Simulation summary

Formula; Symmetry; Functional; Volume [Å^3/atom]; experiment
Sb2Te3; Pmma; r²SCAN+D4; 33.7; Sb2Te3 (R-3m): volume 31.24 Å³/atom (diffraction)
BGe11Mn11O36Sc; P1; HSE06; 11.7; -
Ga2GePd4Rh; Pbam; r²SCAN+rVV10; 14.3; -
Mg10Ni5O21Sc4; C2/m; HSE06; 10.0; -
NbSi2Zr2; Cmmm; r2SCAN; 17.6; -
Cr2O6Pd; Cmmm; r2SCAN; 9.8; -
TlYS2; R-3m; HSE06+D3; 24.9; -
Ba8Ca8GdMo7O48Sr7Ta; P1; r2SCAN; 14.3; -
calcite CCaO3; R-3c; r²SCAN+rVV10; 12.1; volume 12.26 Å³/atom (diffraction)
AgInS2; R-3m; r2SCAN; 19.9; volume 19.76 Å³/atom (diffraction)
B6InNi20Sn2; Fm-3m; r2SCAN; 10.2; -
NiO8PbV2; C2/m; r²SCAN+U; 12.9; -
PtIn; C2/m; r2SCAN; 19.4; -
Be2C2Ti; Pnnm; r2SCAN; 9.1; -
Ag13Te; P3; r²SCAN+rVV10; 18.6; -
Be2CaMgTe4; I-4; r²SCAN+rVV10; 29.1; -
Sr5Al2Sb6; Pbam; r²SCAN+rVV10; 32.6; -
LaAsO3; P21/c; HSE06; 15.2; -
Y2Al25N27; P3m1; r2SCAN; 10.8; -
LiN2O4Zr4; P2/m; r2SCAN; 12.4; -
Eu3Li3O12Te2; Ia-3d; r2SCAN; 12.0; -
CuGe2Ru; Pmn21; r2SCAN; 14.7; -
NTaV; P4/nmm; r2SCAN; 11.5; -
LiSi3Sr2; Fddd; r2SCAN; 24.0; -